compound & space group & experimental value & method & r2SCAN gap without SOC [eV] \\
\hline
monoclinic Ga$_2$Te$_2$Se & #9 & Ga2Te2Se (defect zincblende, vacancies without long-range order, F-43m): band gap = 1.27 eV (optical transmission and reflectance) & r²SCAN & 1.49 \\
orthorhombic Cu$_2$BaGeS$_4$ & #23 & Cu2BaGeS4 (P3121): band gap = 2.49 eV (UV-vis diffuse reflectance) & r²SCAN & 0.89 \\
monoclinic Cs$_2$S$_2$O$_7$ & #15 & - & r²SCAN & 6.00 \\
K2SeI2Br4 & I4/m & - & r²SCAN & 1.77 \\